{"compound": "MgLa2P2Te", "space_group": "P-6m2", "method": "optB88-vdW", "volume [Å³/atom]": 34.5}
{"compound": "TiCrCN", "space_group": "R3m", "method": "GGA-PBE", "remark": "not the ground state", "magnetic moment [μB/atom]": 0.43}
{"compound": "Zr4Al2CN", "space_group": "P312", "method": "GGA-PBE", "remark": "doubtful: it includes the strain energy of another functional's geometry", "formation energy [eV/atom]": -0.98}
{"compound": "Hf2Ti2N3", "space_group": "R3m", "method": "MACE-MPA-0 (machine-learned potential)", "bulk modulus [GPa]": 226}
{"compound": "Ba2SrSi6N2O12", "space_group": "P3", "system": "under 6 GPa", "method": "r²SCAN", "electron effective mass [m_e]": 0.55}
{"compound": "AgSbF4", "space_group": "Cmmm", "method": "GW (G0W0 from PBE)", "theoretical band gap [eV]": 3.51}
{"compound": "ZrPtSe4", "space_group": "P-3m1", "system": "-3% uniaxial strain along [11-20], other dimensions held", "method": "DFT-LDA", "density of states within about 0.2 eV of the Fermi level [states/eV per atom]": 0.181}
{"compound": "MnSe (manganese selenide)", "space_group": "R-3m", "system": "(0001)-plane biaxial strain: -0.75%", "observed": "unstrained MnSe (P63mc): volume 24.70 Å³/atom (diffraction)", "method": "GGA-PBEsol", "volume [Å³/atom]": 18.5}
{"compound": "MoS2 (molybdenum disulfide)", "system": "two-dimensional (2D) nanosheet, strained -1.2% along both in-plane axes", "method": "GFN1-xTB (tight binding)", "energy relative to the unstrained cell [meV/atom]": 3.081, "mean in-plane stress, positive in tension [N/m]": -1.352}
{"compound": "WMoS3Te", "space_group": "P3m1", "system": "(0001)-plane biaxial strain: +3%", "method": "PET-MAD-S 1.6+D3(BJ) (machine-learned potential)", "energy relative to the unstrained cell [meV/atom]": 25.21, "mean in-plane stress, positive in tension [GPa]": 6.565}
{"compound": "ordered In0.5Ga0.5Se", "space_group": "R3m", "system": "-2.4% biaxial (0001) strain at constant perpendicular cell length", "method": "PBE+D3(BJ)", "mean distance to the nearest neighbour [Å]": 2.547, "shortest distance from In to its first shell of neighbours [Å]": 2.609, "longest distance from In to its first shell of neighbours [Å]": 2.612}
{"compound": "BaSrHf2O6", "space_group": "P4/mmm", "system": "+2% uniaxial deformation along [110]", "method": "GGA-PBE", "electron effective mass [m_e]": 0.49}
{"compound": "GeSb2Te4 (GST124)", "space_group": "R3m", "method": "HSEsol", "theoretical smallest direct gap [eV]": 0.426}
{"compound": "ordered W0.5Mo0.5N", "space_group": "Pmm2", "method": "AM05", "formation energy [eV/atom]": -0.53}
{"compound": "Sb2SeTe2", "space_group": "R3m", "system": "(0001)-plane biaxial strain: +1.6%", "observed": "unstrained Sb2SeTe2 (R-3m): volume 30.32 Å³/atom (302 K, diffraction)", "method": "PBE+D4", "volume [Å³/atom]": 30.4}
{"compound": "SrBaZr2O6", "space_group": "P4/mmm", "system": "+6.75% shear strain between [001] and [100]", "method": "GGA-PBEsol", "energy relative to the unstrained cell [meV/atom]": 16.03, "shear stress [GPa]": 5.314}